Computed values

TaWReS$_6$ (Cm, monoclinic) by r2SCAN+D3(BJ) => volume per atom 18.2 Å^3/atom
Sr$_3$PbO$_4$ (Pm$\bar{3}$m, cubic) by SevenNet-0 (machine-learned potential) => volume per atom 17.8 Å^3/atom
SmScSi (I4/mmm, tetragonal) by DFT-PBEsol => volume per atom 23.5 Å^3/atom [experimental value: volume = 23.48 Å³/atom (diffraction)]
In$_3$Ga$_2$PSb$_4$ (Imm2, orthorhombic) by DFT-r2SCAN => volume per atom 30.6 Å^3/atom
BaPtGe (P213) by DFT-PBEsol => volume per atom 25.6 Å^3/atom [experimental value: volume = 25.59 Å³/atom (diffraction)]
SrCaAuAl (Amm2, orthorhombic) by SevenNet-0 (machine-learned potential) => volume per atom 29.6 Å^3/atom
TaW$_2$MoN$_4$ (P$\bar{6}$m2, hexagonal) by DFT-PBEsol => volume per atom 10.1 Å^3/atom
RbMnBr$_3$ (rubidium manganese bromide) (P6$_3$/mmc, hexagonal) by DFT-PBEsol (remark: not the ground state) => volume per atom 30.3 Å^3/atom [experimental value: volume = 31.55 Å³/atom (diffraction)]
HfZr$_2$N (Cmc2$_1$, orthorhombic) by DFT-r2SCAN => volume per atom 17.9 Å^3/atom
AgZnTe$_2$ (I$\bar{4}$2d, tetragonal) by DFT-r2SCAN => volume per atom 29.7 Å^3/atom
K4AuCuAs2 (C2/m) by DFT-PBEsol => volume per atom 27.8 Å^3/atom
Ca$_3$HfZr$_2$N$_6$ (C2/m, monoclinic) by r2SCAN+rVV10 => volume per atom 13.1 Å^3/atom
MgHg$_4$STe$_2$Se$_2$ (Pm, monoclinic) by DFT-r2SCAN => volume per atom 30.7 Å^3/atom
Cu6GaGe (Pmm2) by DFT-PBEsol => volume per atom 12.3 Å^3/atom
Cs$_2$Ca$_2$H$_2$ClF$_3$ (Fmmm, orthorhombic) by HISS => volume per atom 21.2 Å^3/atom
YHBrI (P-3m1) by rVV10 => volume per atom 24.6 Å^3/atom
BaCaBi (P4/nmm, tetragonal) by DFT-PBEsol => volume per atom 37.6 Å^3/atom
Ni5Au (Cmmm) by SevenNet-0 (machine-learned potential) => volume per atom 12.0 Å^3/atom
rock-salt scandium arsenide (Fm$\bar{3}$m, cubic) by DFT-PBEsol => volume per atom 19.8 Å^3/atom [experimental value: volume = 20.39 Å³/atom (diffraction)]
CaPd4P2 (P42/mnm) by r2SCAN+D3(BJ) => volume per atom 15.8 Å^3/atom
ScInCrWO$_8$ (P3m1, trigonal) by LDA+U => volume per atom 15.9 Å^3/atom
InSe (indium monoselenide) (Cm, monoclinic) by rev-vdW-DF2 => volume per atom 29.9 Å^3/atom
Cd$_2$HgTe$_3$ (Pmn2$_1$, orthorhombic) by Stillinger-Weber (force field) => volume per atom 33.9 Å^3/atom
AuFeF$_6$ (P$\bar{1}$, triclinic) by r2SCAN+rVV10 => volume per atom 13.0 Å^3/atom
TiBi$_2$ (I4/mcm, tetragonal) by DFT-PBEsol => volume per atom 23.5 Å^3/atom
MgZn$_3$S$_2$Se$_2$ (Pm, monoclinic) by PET-OMat-S (machine-learned potential) => volume per atom 22.6 Å^3/atom
Ca$_6$SeTe$_4$S (C2/m, monoclinic) by DFT-HSE06 => volume per atom 29.9 Å^3/atom
Au$_5$Cu$_3$Ni (Fmm2, orthorhombic) by SevenNet-0 (machine-learned potential) => volume per atom 15.3 Å^3/atom
Cs$_2$TeCl$_4$Br$_2$ (I4/mmm, tetragonal) by DFT-r2SCAN => volume per atom 34.5 Å^3/atom
Cu2ZnGeS2Te2 (P1) by DFT-r2SCAN => volume per atom 22.5 Å^3/atom
Cs$_2$HOCl (P2$_1$/m, monoclinic) by MACE-MPA-0 (machine-learned potential) => volume per atom 29.9 Å^3/atom
PdPtGe (P4/nmm, tetragonal) by SOGGA => volume per atom 15.4 Å^3/atom